{"compound": "ludwigite-type Ni2GaO2(BO3)", "method": "r²SCAN+U", "mean atomic volume [Å³ per atom]": 9, "observed": "volume = 9.27 Å³/atom (diffraction)"}
{"compound": "CdZn3O4", "space_group": "No. 156", "system": "(10-10) surface plane", "method": "r²SCAN", "surface energy [J/m^2]": 0.9}